Computed values

hexagonal AgCaP (P-62m)
functional: r²SCAN
net magnetic moment μ: 0.0 Bohr magnetons per atom

tetragonal BiOBr (P4/nmm)
functional: HSE
calculated minimum direct energy gap: 3.29 eV
measured: smallest direct gap 3.0 eV (293 K, optical absorption)

triclinic Mn4F13 (P1)
functional: r2SCAN+rVV10
atomic volume: 12 Å^3/atom

orthorhombic VK4P2I2 (Cccm)
functional: the learned potential PET-OMATPES, at its own relaxed structure and not DFT's
MLIP-optimized volume: 39.20 Å^3/atom
formation energy ΔEf predicted by a machine-learned interatomic potential (MLIP) for its own relaxed structure: -1.101 eV per atom
MLIP hull distance at the MLIP-optimized geometry: 51 meV atom⁻¹

LiAgIn2S4 (I-4)
functional: r2SCANh
formation enthalpy: -0.9 eV per atom

tetragonal LaSrSi4 (I-4m2)
functional: r²SCAN
atomic volume: 22 Å^3/atom

tetragonal Fe4BaRaO8 (P-4)
functional: r2SCAN+U
largest atomic magnetic moment: 3.70 μ_B
saturation magnetic polarisation Js: 0.00 T
energy gain of the FM state over the most stable alternative spin configuration: -312 meV per magnetic atom

monoclinic Ti2CO (C2/m)
functional: r²SCAN
atomic volume: 10 Å^3/atom

orthorhombic CoUB2 (Pnma)
functional: r²SCAN
formation enthalpy: -0.3 eV per atom

tetragonal cobalt tetrafluoride (I4/m)
functional: r2SCAN+U
net magnetic moment μ: 0.0 Bohr magnetons per atom

hexagonal barium aluminate (P-62c)
functional: r²SCAN
atomic volume: 15 Å^3/atom
measured: BaAl2O4 (P6322): volume 14.88 Å³/atom (diffraction)

orthorhombic LiKSiF6 (Cmc21)
functional: r²SCAN
ρ_calc: 2.81 g cm⁻³
signed distance to the hull of all other phases (positive above): 9 meV atom⁻¹
atomisation energy per atom: 4.77 eV per atom